DFT results

Ca2LaTaO6 (I4/m, no. 87) by PET-OMat-S (machine-learned potential) => volume 14.8 Å³ per atom
AlB3N4 (Imm2, no. 44) by rev-vdW-DF2 => volume 10.1 Å³ per atom
La2Ag4SnGa (R-3m) by PET-MAD-S 1.6 (machine-learned potential) => volume 22.5 Å³ per atom
Ba2SrTi3O9 (Amm2, no. 38), +0.8% isotropic strain within the (001) plane by PET-OMAD-S (machine-learned potential) => volume 12.6 Å³ per atom
ZrTi2VSi8 (Pmm2) by rSCAN => volume 14.5 Å³ per atom
CsCdBr3 (P63/mmc, no. 194), uniaxially strained by +1% along [0001] by PET-OMAD-S (machine-learned potential) => volume 33.9 Å³ per atom [experimental value: unstrained CsCdBr3 (P63mc): volume = 34.87 Å³/atom (293 K, diffraction)]
In6WO12 (R-3) by PBEsol => volume 12.4 Å³ per atom [experimental value: volume = 12.19 Å³/atom (diffraction)]
TiZn2 (Fd-3m, no. 227), R32 phase prior to relaxation by PET-OMat-S (machine-learned potential) => volume 15.2 Å³ per atom [experimental value: TiZn2 (P63/mmc): volume = 15.19 Å³/atom (diffraction)]
ZnSbAsO (P4/nmm, no. 129), at p = 3 GPa by LDA => volume 16.0 Å³ per atom
WAg (Cmme, no. 67) by LDA => volume 15.7 Å³ per atom
Zn2SSe (P3m1, no. 156), +1% isotropic strain within the (0001) plane by LDA => volume 20.8 Å³ per atom
Co (Fm-3m, no. 225) by PBEsol => volume 10.4 Å³ per atom [experimental value: volume = 11.13 Å³/atom (291 K, diffraction)]